Computed values

Calculations on RuFe3Zn4 (P4/mmm) with HSE (remark: doubtful: the cell isn't fully relaxed) yield a formation enthalpy of 0.04 eV atom⁻¹.
Calculations on ordered In0.6Al0.4P (R3m) (-1% biaxial strain in the (11-20) plane) with r²SCAN yield a mean atomic volume of 23.2 Å³ per atom.
Calculations on Sc2InAl2N5 (P-1) (on the lattice of Sc2InGa2N5) with r²SCAN yield a ⟨dNN⟩ of 2.098 Å and an average distance from the Al site to its 6 nearest neighbors of 2.159 Å.
With GGA-PBEsol, we obtain for B2Al5P7 (R3m) (at 4 GPa) a mean atomic volume of 17.2 Å³ per atom.
Calculations on the Mn-Fe-Pd compound Mn2Fe2Pd3 (Imm2) with GGA-PBEsol (remark: doubtful) yield a formation enthalpy of 0.03 eV atom⁻¹.
With LDA, we obtain for SiSb4S7 (P-3m1) a computed energy gap of 0.21 eV.
Calculations on the Co-Ni-Ga compound CoNiGa2 (P4/mmm) (P4/mmm order with 11% unlike pairs) with r²SCAN yield a cell length a of 2.876 Å, a c lattice constant of 17.11 Å, a ρ of 9.051 g/cm3 and a ⟨dNN⟩ of 2.478 Å.
With rVV10, we obtain for VMo3Se5Te3 (P3m1) a mean atomic volume of 23.1 Å³ per atom.
With TASK, we obtain for sulphur dioxide (Aea2) (+1.6% uniaxial strain along [100]) a strong optical absorption onset E_onset at 10 μm⁻¹ of 4.286 eV, an optical reflectance for 589 nm light of 4.913 %, a 589 nm refractive index of 1.570, an extinction coefficient k at 589 nm of 0.000, a 193 nm refractive index of 0.653 and an extinction coefficient k at 193 nm of 1.204. In experiments on SO2 (Aea2), the refractive index is 1.48 (film, at 670 nm, 85 K, two-angle laser interferometry).
Calculations on the indium tungsten oxide In6WO12 (R-3) (+1.6% biaxial strain in the (10-10) plane) with GGA-PBEsol yield an elastic strain energy of 4.302 meV per atom and a mean in-plane normal stress in the tension-positive convention of 3.594 GPa.
With GGA-PBEsol, we obtain for the Hf-Pt compound Hf3Pt (Cmcm) a density of states N(E) averaged over approximately EF ± 0.2 eV of 1.126 states/eV per atom.
Calculations on Ti2Fe2Rh2GaAl (P-4m2) with r²SCAN yield a mean atomic volume of 13.0 Å³ per atom.
With r²SCAN, we obtain for EuNiGa6 (P4/mmm) (remark: doubtful) a near-EF spin polarization of 24.36 %.
Calculations on the Au-Cu-Sn compound AuCu5Sn6 (C2/m) (+6.75% shear strain between [001] and [010]) with GGA-PBEsol yield a density of states N(E) averaged over approximately EF ± 0.4 eV of 0.354 states/eV per atom and a shear stress component of 1.784 GPa.
With v2-sregTM, we obtain for the zirconium titanium platinum selenide Zr2TiPtSe8 (P2/m) (at 4 GPa) a density of states N(E) averaged over approximately EF ± 0.4 eV of 0.219 states/eV per atom.
Calculations on the ruthenium zirconium nitride RuZrN2 (C2/m) with HSE yield a computed lowest direct bandgap of 1.684 eV.
With r²SCAN, we obtain for the Ta-Cd compound Ta2Cd (I4/mmm) a cell length a of 3.432 Å, a c lattice constant of 9.620 Å, a ρ of 13.90 g/cm3 and a ⟨dNN⟩ of 2.853 Å.
With HLE17, we obtain for cubic perovskite cesium manganese chloride (+1.5% biaxial strain in the (001) plane) a magnetization M of 0.00 μ_B/atom.
Calculations on Ti3Au5 (P4/mmm) with r²SCAN yield a density of states N(E) averaged over approximately EF ± 0.2 eV of 0.595 states/eV per atom, a near-EF spin polarization of 24.34 % and a maximum atom-resolved spin moment of 0.728 μ_B.
Calculations on Cs2NbBr2I4 (I4/mmm) with GGA-PBEsol (remark: without LO-TO splitting) yield a highest-frequency Γ mode without LO–TO splitting of 232 1/cm.
With GGA-PBEsol, we obtain for the Mo-W compound MoW6 (C2/m) a mean atomic volume of 15.6 Å³ per atom.
With HSE, we obtain for the lithium scandium nickel silicide LiScNiSi (F-43m) a mean atomic volume of 13.1 Å³ per atom.
With GGA-PBEsol, we obtain for the ruthenium boride Ru2B3 (P6_3/mmc) (+1% biaxial strain in the (11-20) plane) a density of states N(E) averaged over approximately EF ± 0.2 eV of 0.209 states/eV per atom, an elastic strain energy of 3.898 meV per atom and a mean in-plane normal stress in the tension-positive convention of 6.851 GPa.
With OFR2, we obtain for Ce2CN2O2 (P-3m1) (on the lattice of Sm2CN2O2) a magnetization M of 0.29 μ_B/atom.
Calculations on the chromium boride Cr5B3 (I4/mcm) (at 3 GPa) with GGA-PBEsol yield a computed energy gap of 0.00 eV. When Cr5B3 (I4/mcm) at ambient pressure is measured, the band gap is 0 eV (metallic, no gap).
With PET-OMat-S (machine-learned potential), we obtain for the Ta-Al compound TaAl2 (Fddd) a formation enthalpy of -0.12 eV atom⁻¹.
Calculations on the sodium gold zirconium telluride NaAu3ZrTe4 (Ima2) with vdW-DF3-opt2 yield a formation enthalpy of -0.35 eV atom⁻¹.
Calculations on Nb2MoO8 (Cmm2) with r²SCAN yield a strong optical absorption onset E_onset at 10 μm⁻¹ of 2.932 eV, an optical reflectance for 589 nm light of 20.41 %, a 589 nm refractive index of 2.648, an extinction coefficient k at 589 nm of 0.001, a 193 nm refractive index of 1.343 and an extinction coefficient k at 193 nm of 1.185.
With MACE-MPA-0 (machine-learned potential), we obtain for the lead cadmium selenide PbCdSe2 (P3m1) a second-order elastic constant C11 of 37.91 GPa, a second-order elastic constant C12 of 23.35 GPa, a second-order elastic constant C13 of 24.42 GPa, a second-order elastic constant C33 of 50.52 GPa and a second-order elastic constant C44 of -6.43 GPa.
Calculations on the lead magnesium zinc selenide PbMgZnSe3 (P3m1) with GLLB-SC yield a CBM effective mass of 0.66 m₀.
With HSE, we obtain for the strontium calcium hafnium antimonide SrCa3Hf4Sb8 (R-3m) (at 2 GPa) a density of states N(E) averaged over approximately EF ± 0.4 eV of 0.161 states/eV per atom.
Calculations on C14H4S12 (P-1) (+1.2% biaxial strain in the (010) plane) with HSE06+D3(BJ) yield a computed lowest direct bandgap of 2.025 eV and a hole effective mass mh* harmonically averaged over directions of 1.460 m₀.